When krypton (P6₃/mmc) is calculated with r2SCAN+D4, the energy relative to the face-centred cubic (fcc) structure is 0.00 meV atom⁻¹.

We ran PBEsol on NiCoAl₂ (P4/mmm) and found that its magnetic moment is 0.10 Bohr magnetons per atom.

When Cs₂RuF₆ (P3̄m1) is calculated with PBEsol, the bulk modulus B is 22 GPa.

When CaPdSn₂ (Cmcm) is calculated with r2SCAN, the mean atomic volume is 23.3 A^3/atom.

When AgPd₂Zn (Fm3̄m) is calculated with LDA, the electronic DOS in a window of about ±0.2 eV centered on the Fermi energy is 0.193 states/eV per atom.

We ran r2SCAN+D3(BJ) on WSnS2Se2 (R3m) and found that its calculated band-gap energy is 0.00 eV.

We ran HSE06 on TaNi₄ (R3̄m) (remark: doubtful) and found that its heat of formation is 0.15 eV per atom.

We ran r2SCAN on HfPdAg (I4mm) (-0.5% uniaxial strain along [110]) and found that its mean atomic volume is 17.5 A^3/atom.

We ran OFR2 on Ga3NAs2 (P3m1) (on the lattice of Ga3NP2) and found that its electronic DOS in a window of about ±0.4 eV centered on the Fermi energy is 0.075 states/eV per atom.

We ran ωB97X on KBiSTe (R3m) and found that its calculated band-gap energy is 6.30 eV.

When ordered Cs₀.₆Na₀.₄Cl₀.₆I₀.₂Br₀.₂ (I4̄m2) is calculated with B1WC, the calculated band-gap energy is 4.48 eV.

We ran r2SCAN+SOC on Ti₂TaC (P6₃/mmc) (under 15 GPa) and found that its electronic DOS in a window of about ±0.2 eV centered on the Fermi energy is 0.811 states/eV per atom.

We ran rVV10 on C28H14I2N4 (P-1) and found that its heat of formation is 0.00 eV per atom.

We ran r2SCAN on Pd₂CuSn (P4/mmm) (under 6 GPa) and found that its lowest zone-center optical phonon frequency (negative if imaginary) is 106.5 1/cm.

When γ-lead tetragermanate (+3.6% axial strain in the [100] direction) is calculated with G0W0+BSE (remark: doubtful: the k-points may have missed a band edge, or a crossing of bands), the energy of the first bright exciton is 4.724 eV and the index of refraction n at a wavelength of 589 nm accounting for electron-hole attraction is 2.038. In the lab, unstrained PbGe4O9 (otjisumeite) shows a refractive index of 1.92 (single crystal, at 589 nm, least principal value).

We ran rev-vdW-DF2 on HgCdSTe (R3m) (+1% biaxial strain in the (0001) plane) (remark: without LO-TO splitting) and found that its highest optical phonon frequency at Γ is 245 1/cm.

When MgPd₃Cu₂ (P3̄m1) (+4.5% (101̄0) biaxial strain, out-of-plane dimension fixed) is calculated with rSCAN, the electronic DOS in a window of about ±0.2 eV centered on the Fermi energy is 0.211 states/eV per atom, the E_strain is 50.28 meV atom⁻¹ and the average in-plane stress (σ_xx + σ_yy)/2 (tensile > 0) is 11.52 GPa.

We ran r2SCAN+rVV10 on Ba2SBr2 (R-3m) (on the lattice of Pb2SBr2) and found that its bulk modulus B is 54 GPa.

We ran PET-OMat-S (machine-learned potential) on Pb₂SnSeTe₂ (Immm) and found that its lowest zone-center optical phonon frequency (negative if imaginary) is -74.43 1/cm.

We ran AM05 on BaSbAsO₆ (P3̄1m) and found that its effective mass of electrons is 0.58 m_e.

We ran HSE06 on LiYTi₂O₆ (R3) and found that its mean atomic volume is 10.8 A^3/atom.

We ran r2SCAN on VCo₃ (P6₃/mmc) (+3% (0001) biaxial strain, out-of-plane dimension fixed) and found that its average nearest-neighbor distance ⟨d_NN⟩ is 2.458 Å, its shortest bond length from V to its first coordination sphere is 2.447 Å and its longest V–neighbour distance in the first coordination sphere is 2.537 Å.

We ran PBEsol on T′-La2CuO4 (I4/mmm) (-0.8% biaxial strain in the (100) plane) and found that its mean atomic volume is 13.9 A^3/atom. When unstrained La2CuO4 (Cmce) is measured, the volume is 13.63 Å³/atom (diffraction).

When FeRuGa (Cm) is calculated with MACE-MPA-0 (machine-learned potential) (remark: not the ground state), the transverse elastic wave velocity in the polycrystal is 2.664 km s⁻¹ and the elastic-constant Debye temperature T_D is 373.6 K.